Formula	Symmetry	Case	measured	Theory	Remark	Result
Cr2AlC MAX phase	P63/mmc	neutral Al vacancy	-	PBEsol	-	M_tot(with vacancy) − M_tot(pristine) 0.00 Bohr magnetons
Tl3LuInAlCl18	P21212	(001) face	-	HSE06, as a correction to r2SCAN+rVV10	-	IP_HSE06 9.24 eV
SrLa6Mn4Fe3GaO24	R3	-	-	HSE06	-	net spin moment 0.00 Bohr magnetons per atom
Rb2KVSe3S	Pnma	(011) surface, slab: large	-	the study of adsorption in HSE06+D4 (starting from r2SCAN+rVV10's structures)	-	E_ads(H) from HSE06+D4 0.09 eV
Al3SbTe3	Pmm2	-	-	r2SCAN+D4	-	formation energy per atom -0.44 eV atom⁻¹
CsAl3Sb2Te2	C2/c	-	-	r2SCAN+rVV10	-	density 4.30 g/cm^3; energy of cohesion 3.39 eV atom⁻¹
TaBO4	I41/amd	-	density = 7.86 g/cm³ (behierite)	r2SCAN	-	density 8.00 g/cm^3; formation energy with respect to competing phases -64 meV/atom; energy of cohesion 7.14 eV atom⁻¹
ZnIn3Al3SnN8	P1	-	-	r2SCAN+rVV10	-	G 83 GPa; E-modulus 213 GPa
Mg8SbTe6I	Pmn21	-	-	r2SCAN+rVV10	-	G 12 GPa; E-modulus 31 GPa
V2GaAl20	Fd-3m	compare: mixture	-	LDA	-	computed Eg (LDA) 0.00 eV
AgCu6O8	Pmn21	-	-	r2SCAN	-	G 23 GPa; E-modulus 66 GPa
LiGaSn2O6	Pnn2	-	-	r2SCAN	-	clamped-ion permittivity ε∞ computed with the r2SCAN functional 3.85
Li2In	Cmcm	-	-	r2SCAN	-	bulk modulus B 31 GPa
ludwigite-type Ni2FeO2(BO3)	-	-	density = 5.19 g/cm³ (bonaccordite, calculated from X-ray cell)	r2SCAN+U	-	density 5.16 g/cm^3; formation energy with respect to competing phases -20 meV/atom
TaW10Mo3As	P4mm	-	-	r2SCAN	-	formation energy per atom -0.05 eV atom⁻¹
TaW4	I4/m	-	-	PBEsol	-	net spin moment 0.00 Bohr magnetons per atom
calcium copper titanate (CaCu3Ti4O12)	Im-3	-	-	r2SCAN+U	-	net spin moment 0.00 Bohr magnetons per atom
MnZn5Sn5SiSb3As9	P1	-	-	r2SCAN+rVV10	the magnetic order is undecided	maximum on-site magnetic moment 4.15 Bohr magnetons; spontaneous magnetization 0.09 T; energy by which FM order is favored over the best competing order -8 meV per magnetic atom
cubic CaMn7O12	-	-	-	r2SCAN	-	maximum on-site magnetic moment 3.37 Bohr magnetons; spontaneous magnetization 1.58 T; Fermi-level spin polarization magnitude 100 %; energy by which FM order is favored over the best competing order 11 meV per magnetic atom
ScMg2	P-3m1	-	-	r2SCAN	-	computed band gap Eg 0.00 eV
Li2Sr3CaY2Mg10N12	P3m1	-	-	r2SCAN	-	clamped-ion permittivity ε∞ computed with the r2SCAN functional 5.55
trichlorosulfonium tetrachloroaluminate (AlSCl7)	Pc	-	-	r2SCAN+rVV10	-	mean atomic volume 27.1 Å3/atom
CoTiTaO6	P42nm	-	-	r2SCAN+U	-	G 120 GPa; E-modulus 309 GPa
NaW2Si5P7	P2/m	-	-	r2SCAN	-	net spin moment 0.00 Bohr magnetons per atom
YHfSn	P4/nmm	-	-	r2SCAN	-	computed band gap Eg 0.00 eV
NaBa2La4Zn14Al6	I4/mmm	-	-	r2SCAN+rVV10	-	density 5.38 g/cm^3; formation energy with respect to competing phases 7 meV/atom; energy of cohesion 2.93 eV atom⁻¹; density of states at the Fermi level 0.36 per eV per atom
Ca3CdO4	Pm-3m	-	-	r2SCAN	-	formation energy per atom -2.75 eV atom⁻¹
Mn8Co13Sb8	F-43m	-	-	r2SCAN	-	density 8.73 g/cm^3; formation energy with respect to competing phases 41 meV/atom; energy of cohesion 3.84 eV atom⁻¹; density of states at the Fermi level 0.36 per eV per atom
beta'-Mo9O26	-	-	volume = 13.86 Å³/atom (diffraction)	r2SCAN+U	-	mean atomic volume 14.3 Å3/atom
Sr8Ti7O20(O2)2	P21/c	-	-	r2SCAN+U	-	mean atomic volume 12.2 Å3/atom
NaSr3Ti4O12	Im-3m	-	-	r2SCAN	-	computed band gap Eg 0.00 eV
CoPt	Cmcm	(021) face	-	r2SCAN	-	specific surface energy 1.89 J m⁻²